{"formula": "Lu4SeS3", "sg": "Pm-3m", "xc": "PET-OMAD-S (machine-learned potential)", "formation energy [eV per atom]": -1.70}
{"formula": "In3GaN3As", "sg": "Pm", "xc": "LDA", "remark": "doubtful: it includes the strain energy of another functional's geometry", "formation energy [eV per atom]": -0.05}
{"formula": "HgSbAsO6", "sg": "P312", "xc": "r²SCAN", "formation energy [eV per atom]": -1.25}
{"formula": "K2TaNbO6", "sg": "P4/mmm", "xc": "GGA-PBE", "formation energy [eV per atom]": -2.59}
{"formula": "Ti3IrSi4", "sg": "Pm", "xc": "PET-MAD-S 1.6 (machine-learned potential)", "formation energy [eV per atom]": -0.65}
{"formula": "CoZn4O5", "sg": "Immm", "xc": "GGA-PBE", "formation energy [eV per atom]": -1.13}
{"formula": "BiSbSe3", "sg": "R3m", "xc": "PET-OMAD-S+D3(BJ) (machine-learned potential)", "formation energy [eV per atom]": -0.32}
{"formula": "Si3Ge2Sn", "sg": "P3m1", "xc": "LDA", "remark": "doubtful: it includes the strain energy of another functional's geometry", "formation energy [eV per atom]": 0.08}
{"formula": "TiNbCu2", "sg": "P2/m", "xc": "r²SCAN", "remark": "doubtful: it includes the strain energy of another functional's geometry", "formation energy [eV per atom]": 0.03}
{"formula": "SrBiS2F", "sg": "P4/nmm", "xc": "vdW-DF", "remark": "doubtful: it includes the strain energy of another functional's geometry", "formation energy [eV per atom]": -1.99}
{"formula": "TiCrC2", "sg": "R-3m", "xc": "GGA-PBEsol", "formation energy [eV per atom]": -0.44}
{"formula": "BaSi", "sg": "Cmcm", "xc": "revPBE+D3(BJ)", "remark": "doubtful: it includes the strain energy of another functional's geometry", "formation energy [eV per atom]": -0.48, "experimental value": "formation enthalpy = -100 kJ/mol (give or take 0.03, by Knudsen effusion)"}
{"formula": "Al2PAs", "sg": "Pmn21", "xc": "rSCAN", "remark": "doubtful: it includes the strain energy of another functional's geometry", "formation energy [eV per atom]": -0.70}
{"formula": "Pb3Si5", "sg": "R3m", "xc": "MACE-MPA-0 (machine-learned potential)", "formation energy [eV per atom]": 0.36}
{"formula": "In2Ga3P2As3", "sg": "Imm2", "xc": "PET-OMat-S (machine-learned potential)", "formation energy [eV per atom]": -0.29}
{"formula": "SbI3F8", "sg": "P-1", "xc": "r2SCAN+D3(BJ)-ATM", "formation energy [eV per atom]": -1.79}